crystal	symmetry	system	theory	remark	result	lab value
TiPt2S2Se4	-	sheet, +1% uniaxial strain along a shortest lattice vector	LDA	doubtful: the k-points may have missed a band edge, or a crossing of bands	average electron effective mass 1.05 m0	-
GaP	-	-	PBE+rVV10L	-	calculated band gap 1.56 eV	band gap 2.26 eV (approximate)
NiTi	P4/mmm	-	r²SCAN	-	formation energy -0.31 eV/atom	NiTi (CsCl type, Pm-3m): formation enthalpy -0.345 eV/atom (298 K)
zinc-blende InSb	F-43m	-	PBEsol	without LO-TO splitting	highest phonon wavenumber at q = 0 (without LO–TO splitting) 175 cm⁻¹	highest zone-centre phonon 179.6 cm⁻¹ (zincblende, 300 K, polarized micro-Raman)
NaAl2As2	R-3m	on the lattice of NaSn2As2	r2SCAN+rVV10	-	DOS within ~0.2 eV of EF 0.262 states/eV per atom	-
CuTe2Cl	-	sheet	HSE06+D3(BJ)	-	calculated band gap 1.89 eV	-
FeCo7	Cmm2	-	PBE	-	volume per atom 10.9 Å³ per atom	-
zinc-blende HfC	F-43m	+2.4% uniaxial strain along [111], other dimensions held	rev-vdW-DF2	without LO-TO splitting	highest phonon wavenumber at q = 0 (without LO–TO splitting) 538 cm⁻¹	-
InAlPAs	P3m1	-1.6% biaxial strain in the (0001) plane	PET-OMAD-S (machine-learned potential)	without LO-TO splitting	highest phonon wavenumber at q = 0 (without LO–TO splitting) 396 cm⁻¹	-
TiSi7C8	P3m1	-3% biaxial strain in the (0001) plane	LDA	-	average electron effective mass 1.57 m0	-
In2AlAs3	I-4m2	-	r²SCAN	-	shear modulus (VRH average) 33.43 GPa; E_VRH 85.40 GPa; C11 116.8 GPa; C12 27.52 GPa; C13 48.73 GPa	-
rocksalt PbTe	Fm-3m	-	PBE	-	shear modulus (VRH average) 24.29 GPa; E_VRH 60.03 GPa; C11 104.3 GPa; C12 4.68 GPa; C44 14.34 GPa	shear modulus 21.1 GPa (300 K, from measured sound speeds, ultrasonic pulse-echo), Young's modulus 58 GPa, C11 107.5 GPa (single crystal), C12 7.64 GPa (single crystal, 303.2 K), C44 13.22 GPa (single crystal, 300 K)
AgCrS2	R3m	+1.5% uniaxial strain along [1-100], other dimensions held	PBE	-	calculated band gap 0.86 eV	-
ScPb2TaO6	Pmm2	-	HSEsol	-	calculated smallest direct gap 3.716 eV	-
ordered Ge0.75Si0.25	R3m	+2.4% biaxial strain in the (11-20) plane	SevenNet-0 (machine-learned potential)	-	E(ε) − E(0) 7.113 meV atom⁻¹; mean biaxial stress (tension positive) 2.033 GPa	-
ordered WS0.5Se1.5	P3m1	-1.2% biaxial strain in the (0001) plane	LDA	-	calculated band gap 0.90 eV	-